MACE-MPA-0 (machine-learned potential) predicts that AlZn$_{2}$Ba (No. 63) has a mean atomic volume of 25 Å3/atom.
PBEsol gives In₂AlGaS₄ (C2) (C2 order with 33% unlike pairs) a formation energy from the elements of -0.7 eV per atom.
PBEsol gives GaCoRhTi (No. 119) a formation energy from the elements of -0.7 eV per atom.
N12 predicts that CaNaSb (No. 216) has a mean atomic volume of 32 Å3/atom.
PBEsol gives MnPtNi4 (C2/m) a formation energy from the elements of -0.1 eV per atom.
HSE06 predicts that LaPdAl (P-6m2) has a calculated band-gap energy of 0.0 eV.
SevenNet-l3i5 (machine-learned potential) predicts that MnPtPd2 (P4/mmm) has a formation energy from the elements of -0.3 eV per atom.
r2SCAN predicts that Au$_{4}$Ni$_{4}$Zr (No. 139) has a calculated band-gap energy of 0.0 eV.
r2SCAN predicts that CaN$_{6}$ (No. 70) (-3.6% biaxial strain in the (100) plane, other dimensions held) has an effective mass of electrons of 0.82 m_0.
LDA predicts that Pd$_{4}$Mn (No. 2) has a magnetization M of 0.0 Bohr magnetons per atom.
PET-MAD-S 1.6 (machine-learned potential) gives AlGa$_{3}$N$_{3}$P (No. 6) a Voigt–Reuss–Hill shear modulus of 82.21 GPa, a modulus of elasticity (Hill average) of 209.4 GPa, a Poisson's ratio (Hill) of 0.274, a theoretical Vickers hardness (H$_{v}$, empirical model) of 12.41 GPa, a polycrystalline P-wave velocity of 7.317 km s⁻¹ and a S-wave velocity of the polycrystalline material of 4.083 km s⁻¹.
r2SCAN gives MoMgF$_{6}$ (No. 163) (+0.8% biaxial strain in the (0001) plane) a magnetization M of 0.2 Bohr magnetons per atom.
HSE06+D3 gives hexagonal ZnIn2S4 (P-3m1) a calculated band-gap energy of 1.1 eV. When ZnIn2S4 (phase not stated) is measured, the band gap is 2.99 eV (single crystal, 91 K).
HSE06+D3(BJ) gives C$_{5}$H$_{3}$Cl$_{2}$N (No. 42) a formation energy from the elements of -0.1 eV per atom.
r2SCAN predicts that Al$_{3}$Ga$_{4}$N$_{2}$As$_{5}$ (No. 44) has a formation energy from the elements of -0.4 eV per atom.
CHGNet 0.3.0 (machine-learned potential) gives InNiTlF$_{6}$ (No. 149) a mean atomic volume of 18 Å3/atom.
HSE06 predicts that FeAc$_{2}$NaO$_{6}$ (No. 225) (remark: not the ground state) has an effective mass of electrons of 0.73 m_0.
rVV10 gives NbPt2Se3Te3 (Cm) (at 4 GPa) a mean atomic volume of 24 Å3/atom.
r2SCAN predicts that BiTi$_{2}$Sb$_{3}$ (No. 42) (+1% biaxial strain in the (001) plane, other dimensions held) has a density of states N(E) averaged over approximately E$_{F}$ ± 0.2 eV of 0.313 states/eV per atom, a strain-induced change in total energy of 2.562 meV atom⁻¹ and a ⟨σ$_{∥}$⟩ (tension positive) of 1.971 GPa.
PBEsol+SOC predicts that RuCo6Ni (P4/mmm) has a magnetization M of 1.3 Bohr magnetons per atom.
PBEsol predicts that Hf2ZrGeO8 (Cmmm) has a hole conductivity effective mass (directional harmonic mean) of 2.010 m_0, a Voigt–Reuss–Hill shear modulus of 107.2 GPa, a modulus of elasticity (Hill average) of 277.0 GPa, a Poisson's ratio (Hill) of 0.292 and a polycrystalline P-wave velocity of 6.891 km s⁻¹.
r2SCAN gives AlB2-type manganese diboride (No. 191) (+1.12% shear strain between [1-100] and [0001]) (remark: doubtful: the result may have an error that comes from the set-up or the analysis) a highest spin moment of any atom of 2.989 μB. Experiment gives unstrained MnB2 (P6/mmm) an ordered moment of 2.6 μB (powder, for Mn, neutron diffraction).
r2SCAN gives Zn$_{3}$BeTeS$_{3}$ (No. 46) a formation energy from the elements of -0.8 eV per atom.
SCAN predicts that PbIr$_{2}$Ca$_{2}$ (No. 71) has a density of states N(E) averaged over approximately E$_{F}$ ± 0.2 eV of 0.448 states/eV per atom.